DFT results

compound  space group  case  theory  remark  result  experiment
Mo2WNbS8  P1  P substituting for S (site 5 of 8), 1/24 substitution  PBE+D3(BJ)  -  substitution energy 1.8 eV  -
wurtzite beryllium monoxide  P63mc  -  PBEsol  -  lattice constant a 2.696 Å; lattice constant c 4.378 Å  a = 2.7, c = 4.384 Å (hexagonal)
hcp gold (0001)  P63/mmc  film 12.2 angstroms in thickness  LDA  -  theoretical band gap 0.0 eV  bulk Au (phase not stated): band gap = 0 eV (a metal, no gap)
In2NSb  R3m  (11-20) surface, 7.8 Å film  PBE  -  density of states within about 0.2 eV of the Fermi level 0.149 states/eV per atom  -
WMoSe4  Pmmn  sheet, 2 layers  LDA  -  electron affinity 4.2 eV  -
Ge3Si4  P1  neutral Si-on-Ge antisite (site 1 of 6), 28-atom cell  PBE  -  theoretical widest gap near the Fermi level 0.566 eV; theoretical gap between filled and empty levels 0.566 eV  -
CuCoAl2 (110)  P4/mmm  film 8.0 angstroms in thickness  r²SCAN  -  work function 4.8 eV  -
LiNbO3-type manganese metastannate  -  Ga substituting for Sn, 1/8 substitution  r²SCAN  -  net spin moment of the cell 0.584 μB; largest spin moment on one atom 4.025 μB  -
PtSnS2Se2  Pm  isolated sheet, 1 monolayer  rev-vdW-DF2  doubtful  ionization potential 6.1 eV  -
ordered Ge0.5Si2.5N4  I-4  B substituting for Si (site 1 of 2), 1/10 substitution  PBEsol  -  lattice constant a 6.440 Å; lattice constant c 6.498 Å; mean distance from the doped site to its 4 nearest neighbours 1.600 Å; change in volume per atom -2.571 %  -
BiSbSeTe2  R3m  sheet, 1 layer  HSE06@PBE  -  theoretical smallest direct gap 1.723 eV  -
ilmenite-type manganese metagermanate  -  -  PBEsol  -  largest spin moment on one atom 3.955 μB  ordered moment = 4.6 μB (for Mn, 4.2 K, time-of-flight neutron powder diffraction)